First-principles data

At the PBE0@PBE level, orthorhombic SiO2 (space group Pna2_1) shows a calculated smallest direct gap of 8.230 eV. When SiO2 (P42/mnm) is measured, the optical gap is 8.75 eV (single crystal, 290 K, optical absorption threshold). According to PBE+D3(BJ), Ta2NiS5 (space group Cmcm) has a unit cell dimension a of 3.365 angstrom, a lattice parameter b of 11.99 angstrom, a c of 15.01 angstrom, a theoretical density of 6.370 g/cc, a mean distance to the closest neighbouring atom of 2.338 angstrom and an average spacing between neighboring layers of 5.995 angstrom. In experiments on it, a = 3.415, b = 12.146, c = 15.097 Å (orthorhombic, earlier experimental structure determination, on the paper's own axes). At the DFT-LDA level, Ca3Cu2O4Cl2 (space group I4/mmm) shows a calculated electronic band gap of 0.0 eV. In the lab, Ca3Cu2O4Cl2 (I4/mmm) shows a band gap of 1.4 eV (single crystal, 77 K, scanning tunnelling spectroscopy). At the DFT (PBE) level, neutral Cu(S) (next to 1 Li and 3 Zr) in tetragonal Zr4CuLiS8 (space group I-4m2) (28-atom supercell, referenced to the pure elements) shows a formation energy of 3.9 eV. At the DFT-LDA level, a sheet of WSSe (space group R3m) (2 layers) (remark: doubtful) shows an electron affinity χ of 4.8 eV. At the PBE+D3 level, a freestanding sheet of rhombohedral Sb2SSeTe (space group R3m) (3L) (remark: doubtful) shows an electron affinity χ of 4.5 eV. According to r2SCAN meta-GGA, rhombohedral GaInSc3N5 (space group R3m) has a formation energy per atom of -1.3 eV/atom. According to PET-OMAD-S (machine-learned potential), cubic ordered Sn0.375Si0.125Ge0.5 (space group P-43m) has a B0 of 54 GPa.